Calculations on PbGeP₂ [I-42d] with GGA-PBEsol yield a R at 589 nm of 58.12 %, a k at 589 nm of 3.564, a 193 nm refractive index of 0.951 and a k at 193 nm of 2.357.
With DD-r2SCANH, we obtain for dimagnesium carbide [Fm-3m] a calculated energy gap of 1.65 eV.
With r²SCAN, we obtain for SrCaPtCuAl₄ [P1] a density of states within about 0.4 eV of the Fermi energy of 0.395 states/eV per atom and an energy relative to the ordered Amm2 structure of 2.848 meV/atom.
With GGA-PBEsol, we obtain for Ti₄C₃Bi [R-3m] a formation enthalpy of -0.75 eV/atom.
Calculations on V₃NP [I4/mcm] with GGA-PBEsol (remark: doubtful: the cell is unstable against strain in DFT) yield a C11 of 444.8 GPa, a C12 of 153.3 GPa, a C13 of 148.1 GPa, a C33 of 479.9 GPa and a C44 of -16.25 GPa.
Calculations on cyanobenzene [Pc] with HSE06+D3 yield a volume per atom of 10.6 Å³/atom. Measurements on it find a volume of 10.72 Å³/atom (135 K, diffraction).
Calculations on MgTi₂B₆ [P6/mmm] with AM05 (remark: doubtful: it includes the strain energy of another functional's geometry) yield a formation enthalpy of -0.74 eV/atom.
Calculations on PbHg₂SSe₂ [P3m1] with r²SCAN (remark: doubtful) yield a formation enthalpy of -0.28 eV/atom.
With GGA-PBEsol, we obtain for Pd₁₀InHgSe₂ [I4/mmm] ((001) biaxial strain, ε∥ = +2%, ε⊥ = 0) a density of states within about 0.4 eV of the Fermi energy of 0.392 states/eV per atom, a ΔE vs. the undeformed cell of 12.79 meV/atom and an avg. in-plane stress (+ = tension) of 6.115 GPa.
Calculations on LaPtAlO₆ [P312] ((10-10) in-plane biaxial strain of -2%) with GGA-PBEsol yield a density of states within about 0.2 eV of the Fermi energy of 0.857 states/eV per atom, a ΔE vs. the undeformed cell of 6.823 meV/atom and an avg. in-plane stress (+ = tension) of -4.135 GPa.
With SevenNet-0 (machine-learned potential), we obtain for Ti7Mo [P4/mmm] (remark: doubtful: it relaxed to a cell whose proportions differ from the given one's by over 8%) a K0 of 118 GPa.
Calculations on Co₂ZrSi₂ [I4/mmm] with GGA-PBEsol yield a density of states within about 0.2 eV of the Fermi energy of 0.519 states/eV per atom.
With MS1, we obtain for C40 tantalum digermanide a density of states within about 0.2 eV of the Fermi energy of 0.374 states/eV per atom.
With MS2, we obtain for MgTaNi2 [P4/mmm] a density of states within about 0.2 eV of the Fermi energy of 0.533 states/eV per atom and a Fermi-surface average of vF of 4.000 10⁵ m/s.
With PET-OMat-S (machine-learned potential), we obtain for V₅Ge₃ [P6₃/mcm] (-1% uniaxial strain parallel to [1-100]) a volume per atom of 14.1 Å³/atom. As measured, unstrained V5Ge3 (P63/mcm) has a volume of 14.23 Å³/atom (diffraction).
Calculations on TiV₂CrC₄ [R3m] ((0001) in-plane biaxial strain of +0.75%) with GGA-PBEsol yield a density of states within about 0.2 eV of the Fermi energy of 0.529 states/eV per atom, a ΔE vs. the undeformed cell of 1.973 meV/atom and an avg. in-plane stress (+ = tension) of 4.554 GPa.
Calculations on KAlTe₂ [P4₂/m] with SevenNet-l3i5+D3(BJ) (machine-learned potential) yield a lowest optical-branch frequency at the BZ center (negative for an imaginary mode) of 37.72 1/cm.
With r²SCAN, we obtain for InGaPAs [Cm] (+3% uniaxial strain parallel to [001]) a calculated energy gap of 0.36 eV.
Calculations on CsHTe [P2₁/m] with PBEsol+D4 (remark: without LO-TO splitting) yield a highest phonon wavenumber at q = 0 (without LO–TO splitting) of 1999 1/cm.
With optPBE-vdW, we obtain for Ti₂ScN [R3m] a volume per atom of 15.2 Å³/atom.
Calculations on Pb₆CdSTe₆ [R3m] with PET-MAD-S 1.6 (machine-learned potential) yield a formation enthalpy of -0.53 eV/atom.
Calculations on LaPtGe2 [Cmcm] with r²SCAN yield a density of states within about 0.2 eV of the Fermi energy of 0.331 states/eV per atom.
With r²SCAN, we obtain for an ultrathin sheet of americium oxybromide (remark: without LO-TO splitting) a highest phonon wavenumber at q = 0 (without LO–TO splitting) of 452 1/cm.
Calculations on C₇H₅IO₂ [P2₁] (pressure: 1.5 GPa) with rVV10 yield a mh* (harmonic average over directions) of 1.384 mₑ.